Computed values

In the lab, Co0.5Pd0.5 (alloy, Fm-3m) at ambient pressure shows an ordered moment of 1.97 μB (for Co, magnetic diffuse neutron scattering). We ran r2SCAN+SOC on CoPd in R-3m, no. 166 (P = 10 GPa) and found that its density of states within about 0.2 eV of the Fermi level is 0.986 states/eV per atom, its largest spin moment on one atom is 2.051 μB and its largest orbital moment on one atom, in size is 0.094 μB.